Compound  Symmetry  System  Method  Remark  Result  measured
Ti3TaO3N  P4mm  -  DFT (r2SCAN)  -  calculated band gap 0.00 eV  -
ZnS  P6_422  -  DFT (PBEsol)  -  volume 17.3 Å³ per atom  ZnS (8-layer polytype, P63mc): volume 19.71 Å³/atom (diffraction)
(001)-oriented SrZrVGeO surface  P4/nmm  -  DFT (r2SCAN)  -  surface energy 0.41 J/m²  -
(101)-oriented Hg6Cd11SnSe6S12 surface  P1  -  r²SCAN+rVV10  -  surface energy 0.38 J/m²  -
CaY2V2Si3O12  I4_1/acd  -  DFT (r2SCAN)  -  density 4.42 g/cm³; energy above competing phases 6 meV/atom; cohesive energy 6.59 eV/atom  -
Hf13C8N3S3  P3m1  -  DFT (r2SCAN)  -  volume 13.6 Å³ per atom  -
Zn2Be3Si5N10  Pc  (110) surface  DFT (r2SCAN)  may be polar  surface energy 2.37 J/m²  -
Co2NbSn  Fm-3m  -  DFT (r2SCAN)  -  shear modulus 85 GPa; Young's modulus 222 GPa  -
NaZr2N3  Immm  -  DFT (r2SCAN)  -  energy of formation -1.57 eV per atom  -
Sr3NiCu3  C2/m  -  DFT (r2SCAN)  -  density 4.84 g/cm³; cohesive energy 3.11 eV/atom; states at Fermi level 0.557 per eV per atom  -
AcZrO2N  Pna21  -  DFT (r2SCAN)  -  shear modulus 89 GPa; Young's modulus 228 GPa  -
Ir2Te3S  P6_3/mmc  spin-unpolarized  r²SCAN+rVV10  -  volume 22.7 Å³ per atom  -
Th3Ni3Sb4  I-43d  -  hybrid DFT (HSE06)  -  calculated band gap 1.02 eV  -
HgBe7Te8  Pm  interstitial H atom (H_i)  r²SCAN, against HSE06's band edges  -  defect's donor level, below the conduction-band bottom 1.33 eV; defect's acceptor level, above the valence-band top 0.26 eV; defect's deepest level, from the nearer band edge 0.26 eV; formation energy of interstitial H⁺ at the valence-band top, from H2 gas 1.63 eV  -
ZnInO(PO4)  Pnma  -  r²SCAN+rVV10  -  net moment 0.00 μB per atom  -
(11-1)-oriented Be8(SeO5)(SeO4)7 surface  P1  -  DFT (r2SCAN)  may be polar  surface energy 0.78 J/m²  -
(10-4)-oriented ZnGaAl2SiN5 surface  P2_1  -  DFT (r2SCAN)  -  surface energy 2.14 J/m²  -
Cu2MgGeSe4  I-4  -  DFT (r2SCAN)  -  net moment 0.00 μB per atom  -
Hg5In2S8  I-4m2  -  hybrid DFT (HSE06)  -  calculated band gap 1.36 eV  -
(0001)-oriented RhAg12Au7Zn8 surface  R3m  -  DFT (r2SCAN)  -  surface energy 0.87 J/m²  -
Hf4Se7S  P3m1  shells: S 3p Se 4p  PBEsol-1/2 on S 3p and Se 4p  -  excess of the least direct gap over the band gap in PBEsol-1/2 on S 3p and Se 4p 0.10 eV  -
NdOCl  P4/nmm  -  hybrid DFT (HSE06)  4f levels left out  calculated least direct gap 6.15 eV  NdOCl (P4/nmm): band gap 4.57 eV (nanostructure)
AgI  C2/c  -  HSE06+D3  -  calculated band gap 1.73 eV  AgI (phase not stated): band gap 2.8 eV (298 K)
CdHfO3  R-3  start: HSE06  G₀W₀@HSE06 with spin-orbit coupling  -  calculated band gap 5.38 eV  -
half-Heusler MgPtSb  -  -  DFT (r2SCAN)  -  energy of formation -0.79 eV per atom  -
GaRhSe3  R3m  -  r²SCAN+rVV10  -  shear modulus 28 GPa; Young's modulus 71 GPa  -
CuIn5S8  F-43m  -  r²SCAN+rVV10  -  mean surface energy of the equilibrium shape 0.52 J/m²; share of the equilibrium shape on its main form of face 76 %; flatness of the equilibrium shape 1; elongation of the equilibrium shape 1; sphericity of the equilibrium shape 0.88; formation energy of a 5 nm particle -0.655 eV per atom  -
Ge3I4Br2  C2/m  -  r²SCAN+rVV10  -  bulk modulus 17 GPa  -
VNiB3  Pmma  -  DFT (r2SCAN)  -  shear modulus 187 GPa; Young's modulus 461 GPa  -
(021)-oriented Li4Zn2InSbS8 surface  C2  -  band alignment in G0W0 (on r²SCAN's bands)  from the mean of two faces 1.7 eV apart; about 0.6 eV less on a face of like energy  ionisation energy by G0W0 at the most stable face 7.48 eV; electron affinity by G0W0 4.55 eV  -
(100)-oriented CaCoSi2 surface  Pbcm  spin-unpolarized  DFT (r2SCAN)  -  work function 3.67 eV  -
Zr5Pt2In4  Cmmm  -  DFT (r2SCAN)  -  shear modulus 51 GPa; Young's modulus 132 GPa  -